crystal, space group, functional, calculated Eg [eV], measured
NaThS2, R-3m, r²SCAN, 0.0, -
orthorhombic Cs₂SiP₂, Ibam, HSE06, 2.0, -
tetragonal CsAuH₃, P4₂/mnm, r2SCAN+rVV10, 3.0, -
orthorhombic LuBO₃, Cmcm, HSE06, 6.0, -
ferroelectric LiTaO3, R3c, HSE06, 5.5, band gap = 4.71 eV (UV absorption edge)
monoclinic BaPtH₄, C2/c, HSE06, 3.7, -
rhombohedral KInS₂, R-3m, HSE06+D3, 3.2, -
trigonal KLiCd₂Bi₂, P-3m1, HSE06, 0.0, -
LaRuSi2P, I4mm, r²SCAN, 0.0, -
rhombohedral Hf₁₃Pd₁₃Be₄Sn₁₂, R3, r²SCAN, 0.0, -
Rb2Ca2W3O12, P213, HSE06, 6.0, -
trigonal Pb₂TeI₂, P-3m1, vdW-DF3-opt2, 1.2, -
rhombohedral LiBiS₂, R-3m, HSE06, 2.0, -
tetragonal LiYO₂, I4₁/amd, r2SCAN+rVV10, 5.1, -
triclinic K₂PdH₈F₁₂, P-1, HSE06, 4.0, -
KBr2Cl, P2/m, HSE06, 2.8, -
orthorhombic MgPdGeO₄, Imma, HSE06, 2.2, -
trigonal BiGeSbO₆, P312, HSE06, 3.8, -
CeBiO3(IO3), Pca21, HSE06, 2.8, -
rhombohedral Ca₂YAs₂, R-3m, r²SCAN, 0.0, -
LiMoO3F, P21/m, HSE06, 4.8, -
monoclinic AgOCN, P2₁/m, HSE06, 4.5, -
tetragonal Ca₂NiN₂, I4/mmm, r²SCAN, 0.9, -
perovskite LaTaON₂, Imma, HSE06, 1.4, "LaTaON2 (phase not stated): optical gap = 2.0 eV (powder, diffuse reflectance onset)"
orthorhombic TlCuHfSe₃, Cmcm, HSE06, 1.3, -
delafossite CuNbN₂, -, HSE06, 1.2, optical gap = 1.3 eV (optical absorption onset)
NaScTe2, R-3m, HSE06, 1.4, "band gap = 1.2 eV (powder, optical absorption)"
orthorhombic SrB₄O₇, Pmn2₁, HSE06, 9.2, "optical gap = 10.33 eV (orthorhombic Pmn21, optical absorption edge)"
Ca2GeI6, R-3, HSE06, 4.0, -
monoclinic Sc₄O₄(OH)₃F, Pm, GW (G₀W₀@r2SCAN), 6.7, -
PbTiO3, R3m, r²SCAN, 2.6, -
orthorhombic ZrSnS₃, Pnma, G0W0 with spin-orbit coupling, 1.8, "band gap = 1.21 eV (powder, optical measurement)"